DFT results

Formula & Space group & Case & lab value & Method & Remark & Result \\
\hline
ordered Ba0.5Ca1.5Zn & P4mm & on the lattice of BaSr3Zn2 & - & HISS & doubtful & electronic density of states near the Fermi level (within about 0.2 eV) 0.907 states/eV per atom \\
ordered NbSe0.75S0.25 & P-6m2 & - & - & PET-OMAD-S (machine-learned potential) & - & elastic Debye temperature θD 379.5 K \\
ordered Sr0.75Ca0.25S & P4/mmm & - & - & MACE-MPA-0+D3(BJ) (machine-learned potential) & - & c44 28.63 GPa; Hill-averaged Poisson ratio 0.228; polycrystalline longitudinal elastic wave velocity vl 5.517 km/s; S-wave velocity of the polycrystalline material 3.274 km/s; elastic Debye temperature θD 365.2 K \\
CoRhTa & P63/mmc & - & - & MS-PBEl & - & calculated electronic band gap 0.00 eV \\
Cs3AuO (cesium auride oxide) & Pm-3m & - & - & DFT (PBEsol) & - & polycrystalline longitudinal elastic wave velocity vl 2.144 km/s; S-wave velocity of the polycrystalline material 1.124 km/s; elastic Debye temperature θD 111.7 K \\
GeS2 (germanium disulfide) & I-42d & -1.2% uniaxial strain along [110] & - & DFT (PBEsol) & - & energy difference ΔE with respect to the unstrained lattice 0.182 meV per atom; tension-positive uniaxial stress -0.202 GPa \\
CuCaSi3 & I4mm & on the lattice of CaPtSi3 & - & DFT (r2SCAN) & - & electronic density of states near the Fermi level (within about 0.2 eV) 0.193 states/eV per atom; direction-averaged Drude plasma frequency 5.658 eV; intraband plasma frequency ωp (E ∥ ab) 6.683 eV; unscreened plasma frequency along c 2.590 eV; directionally averaged resistivity–mean free path product 17.82 10⁻¹⁶ Ω m²; basal-plane ρλ 13.32 10⁻¹⁶ Ω m² \\
NbHfN2 & Pmma & - & - & DFT (r2SCAN) & - & electron-phonon coupling constant λ 0.546; mean free path of electrons at 300 K 4.210 nm \\
VKOBr3Cl & P1 & +1.5% biaxial strain in the (001) plane, other dimensions held & - & DFT (r2SCAN) & without LO-TO splitting & ω_max(Γ) 1023 cm-1 \\
Ca5As8 & C2/m & - & - & DFT (r2SCAN) & - & mean atomic volume 25.5 Å3/atom \\
ordered Hf0.75Zr0.25O2 & I-42m & - & - & DFT (r2SCAN) & - & mean atomic volume 11.0 Å3/atom \\
Pd5Co & P-62m & - & - & SevenNet-0 (machine-learned potential) & - & mean atomic volume 14.9 Å3/atom \\
Sc2Sr2O2S3 & C2/m & - & - & DFT (PBEsol) & - & total (electronic + ionic) dielectric constant 15.9 \\
CsRbPb2Cl6 & Pmn21 & - & - & DFT (PBEsol) & without LO-TO splitting & ω_max(Γ) 220 cm-1 \\
GaAsS4 & I-4 & at 3 GPa & - & r²SCAN0 & - & calculated lowest direct band-gap energy E_dir 4.103 eV \\
Sr4As2HBr & R-3m & - & - & hybrid DFT (HSE06) & - & calculated lowest direct band-gap energy E_dir 2.304 eV; directionally averaged hole effective mass (harmonic mean) 0.798 m0 \\
InMg2Rh3 & P4/mmm & - & - & DFT (LDA) & - & electronic density of states near the Fermi level (within about 0.2 eV) 0.457 states/eV per atom \\
Ca3BrCl5 & Amm2 & - & - & hybrid DFT (HSE06) & - & calculated electronic band gap 6.20 eV \\
Ni3Si & Pm-3m & +2% uniaxial strain along [110], other dimensions held & - & r²SCAN-L & - & electronic density of states near the Fermi level (within about 0.2 eV) 0.596 states/eV per atom; average Fermi velocity 1.472 10⁵ m/s; energy difference ΔE with respect to the unstrained lattice 4.520 meV per atom; tension-positive uniaxial stress 6.971 GPa \\
Pb2Ag2ScCa & P-3m1 & - & - & DFT (LDA) & - & electronic density of states near the Fermi level (within about 0.2 eV) 0.529 states/eV per atom \\
Sn4SeS3 & Cm & - & SnS0.75Se0.25 (alloy, orthorhombic, Pnma): smallest direct gap 1.2 eV (film, UV-Vis transmission) & hybrid DFT (HSE06) & - & calculated electronic band gap 0.68 eV \\
CdCa2Sr & P4mm & - & - & TM & doubtful: it includes the strain energy of another functional's geometry & formation energy -0.12 eV per atom \\
HfSeH2 & R3m & -2.25% biaxial strain in the (0001) plane, other dimensions held & - & hybrid DFT (HSE06) & - & mean distance to the closest neighbouring atom 2.139 Å; distance from selenium to the closest atom in its first coordination shell 2.572 Å; distance from selenium to the furthest atom in its first coordination sphere 3.139 Å \\
Ti2Hf3WC3 & P3m1 & - & - & HSE12s+SOC & - & calculated electronic band gap 0.00 eV \\
MnCuScGe2 & I-4m2 & - & - & DFT (r2SCAN) & - & lowest zone-centre optic mode frequency (negative when imaginary) 98.75 cm-1 \\
Zr2BTe & P63/mmc & - & - & PET-MAD-S 1.6 (machine-learned potential) & - & bulk modulus B0 114 GPa \\
half-Heusler FeTaSb & F-43m & - & - & DFT (r2SCAN) & - & formation energy -0.19 eV per atom \\
Ta2RuAl3 & P63/mmc & - & - & MACE-MPA-0 (machine-learned potential) & - & bulk modulus B0 182 GPa \\
AlCaSr & P4/nmm & - & - & DFT (PBEsol) & - & electronic density of states near the Fermi level (within about 0.2 eV) 1.029 states/eV per atom \\
Rb2HgGeSe4 & I-42m & - & - & PBEsol+D3(BJ) & - & mean atomic volume 27.0 Å3/atom \\
Pt3Pd3Co2 & Fmmm & - & - & hybrid DFT (HSE06) & - & electronic density of states near the Fermi level (within about 0.4 eV) 0.501 states/eV per atom; electron spin polarization in an energy window around EF -37.72 %; highest Γ-point phonon frequency of the simulation cell 240.4 cm-1; maximum local spin moment 2.536 Bohr magnetons \\
Lu2S2Te & Immm & - & - & PET-OMAD-S (machine-learned potential) & - & bulk modulus B0 43 GPa \\